First-principles data

HSE06@PBE gives the (110) face of ferroelectric NaNO$_{2}$ (12.1 Å film) an ionization potential (IP) of 7.0 eV. DFT (PBE) predicts that the (10-11) surface of TiO2 (P3221) (3.9 Å film) has an ionization potential (IP) of 7.4 eV. As measured, TiO2 (anatase, I41/amd) has an ionisation energy of 7.3 eV (valence band maximum relative to vacuum). HSEsol predicts that a neutral missing Sb atom (6-fold site) in a sheet of Sb$_{2}$STe$_{2}$ (35-atom cell) (remark: doubtful: the k-mesh, or the interpolation on it, may be too coarse) has a calculated largest spacing between adjacent energy levels near the Fermi level of 0.796 eV, a calculated energy gap between occupied and unoccupied states of 0.428 eV, a net μ$_{spin}$ per cell of 3 Bohr magnetons and a highest spin magnetic moment among all atomic sites of 0.364 Bohr magnetons. PW91 gives the (100) face of ZnMg$_{5}$O$_{6}$ (C2/m, monoclinic) (13.6 Å film) (remark: doubtful: it includes the strain energy of another functional's geometry) a surface energy per unit area of 2.3 J/m^2. DFT (PBEsol) predicts that the (110) face of zinc-blende ZnS (F$\bar{4}$3m, cubic) (17.0 Å film) has an EA of 3.8 eV. When the (110) surface of ZnS (F-43m) is measured, the electron affinity is 3.8 eV ((110) face, photoemission ionisation energy minus band gap). DFT (PBEsol) predicts that Ca2SbBr (P-6m2) has a V/N of 37 Å³/atom. r2SCAN meta-GGA predicts that a neutral missing Ti atom (10-fold site) in ordered Zr$_{0.25}$Ti$_{0.75}$Si$_{2}$ (C222, orthorhombic) (36-atom cell, from the pure elements) (remark: doubtful: it includes the strain energy of another functional's geometry) has a defect formation energy of 4.1 eV. RPBE predicts that a (0001) film of ordered In$_{0.25}$Al$_{0.75}$ (about 8 Å thick) has a WF of 3.9 eV.